DFT results

With DFT-PBEsol, we obtain for Cd2HfZrO6 (space group P4/mmm, #123) a formation energy per atom of -2.25 eV atom⁻¹.

With HSE06@PBE, we obtain for GaAlN2 (space group P3m1) (P3m1 order with 17% unlike pairs) a computed band gap of 3.70 eV.

With HSE06@PBE, we obtain for a sheet of In3Al2GaSe6 a computed minimum direct band gap of 2.452 eV.

Calculations on Mg3Cd2Zn3Se8 (space group Cmm2) with GLLB-SC yield an effective mass of electrons of 0.17 mₑ.

With Tersoff (force field), we obtain for GeSi7 (space group Cm) (started as P1) an atomic volume of 20.3 Å³ per atom.

Measurements on Ge (diamond, Fd-3m) find a highest zone-centre phonon of 300.7 cm⁻¹ (single crystal, 298 K, Raman scattering). With DFT-PBE, we obtain for 4H-Ge (space group P63/mmc) (remark: without LO-TO splitting) a top zone-centre optical mode of 279 cm-1.

Calculations on ZnSiS3 (space group Cc, #9) ([001] axis strained uniaxially by +3%) with DFT-PBEsol yield a distance from S to its farthest first-shell neighbor of 2.433 Å and an average strain perpendicular to the loading direction of -0.867 %.

With PET-OMAD-S+D3(BJ) (machine-learned potential), we obtain for W2S3Se (space group Pmm2) (+2% uniaxial strain along [001]) an atomic volume of 17.3 Å³ per atom.

In the lab, BaH2 (Pnma) shows a volume of 18.54 Å³/atom (diffraction). Calculations on hexagonal BaH2 with DFT-r2SCAN yield an atomic volume of 17.1 Å³ per atom.

Calculations on Sc2PBr (space group P4/mmm, #123) (pressure: 8 GPa) with DFT-PBEsol yield a near-Fermi-level density of states (DOS, window half-width ≈ 0.2 eV) of 1.094 states/eV per atom and a Fermi velocity averaged over the Fermi surface of 2.928 10⁵ m/s.

With SevenNet-l3i5 (machine-learned potential), we obtain for NbRu2Al (space group P4/mmm, #123) a formation energy per atom of -0.54 eV atom⁻¹.

Experiment gives unstrained NiO (rhombohedral, R-3m) an ordered moment of 2 μB (for Ni, neutron diffraction). Calculations on NiO (space group R-3m, #166) ((0001) biaxial strain, ε = +3%) with DFT-r2SCAN yield a largest single-site spin moment (m_max) of 1.573 μB.

With PET-MAD-S 1.6 (machine-learned potential), we obtain for Tl6NI3 (space group Fm-3m, #225) an atomic volume of 41.6 Å³ per atom.

Calculations on RuCu4Al7 (space group Pmmm, #47) with DFT-PBE yield a lattice constant a of 4.218 Å, a cell length b of 5.071 Å, a unit cell dimension c of 9.084 Å, a mass density of 4.650 g/cm³ and an average nearest-neighbor distance ⟨d_NN⟩ of 2.523 Å.

With PET-OMAD-S (machine-learned potential), we obtain for Hf3Si3N8 (space group R3) a bulk modulus of 158 GPa.

Calculations on AlBAs2 (space group P-3m1, #164) with DFT-PBEsol yield a near-Fermi-level density of states (DOS, window half-width ≈ 0.2 eV) of 0.371 states/eV per atom.